Computed values

Ni2Cu5 (space group C2/c) by SevenNet-l3i5 (machine-learned potential) → lowest optical phonon at the zone centre (negative if imaginary) 105.3 cm⁻¹
Sn4SiCGe4 (space group P1) by optPBE-vdW → formation energy 0.21 eV per atom
SnGeS3 (space group P-31m) by TASK → density of states within about 0.2 eV of the Fermi level 0.405 states/eV per atom
Pd8SeS (space group P-4) by DFT-r2SCAN → lattice constant a 5.216 Å, lattice constant c 5.660 Å, density 10.38 g/cm³, mean distance to the nearest neighbour 2.410 Å, shortest distance from Se to its first shell of neighbours 2.455 Å, longest distance from Se to its first shell of neighbours 2.541 Å
Zr4Rh4Sb3As (space group P-43m) by SevenNet-l3i5 (machine-learned potential) → lowest optical phonon at the zone centre (negative if imaginary) 90.43 cm⁻¹
CoRu5Sn6 (space group C2/m), +2.4% biaxial strain in the (001) plane by CHGNet 0.3.0 (machine-learned potential) → energy relative to the unstrained cell 7.077 meV/atom, mean in-plane stress, positive in tension 2.376 GPa
ZnGa2SnN4 (space group Pm) by DFT-PBEsol → computed smallest direct gap 0.234 eV
Ge2H7NS (space group Cc) by rVV10 → formation energy -0.11 eV per atom
rhodochrosite (MnCO3) (space group R-3c), -2% uniaxial strain along [0001] by DFT (LDA) → computed band gap 1.92 eV
Fe4O5 (space group Cmcm) by DFT-r2SCAN (remark: not the ground state) → volume 9.9 Å³ per atom; vs measured: volume = 9.94 Å³/atom (diffraction)
Mn6NiBi2 (space group P-62m), ε_biax = -3% in the (10-10) plane by optB88-vdW → magnetic moment 0.04 μB per atom
PtTa2Te6 (space group C2/m), on the lattice of PtV2Te6 by r2SCAN+D3(BJ) → computed band gap 0.00 eV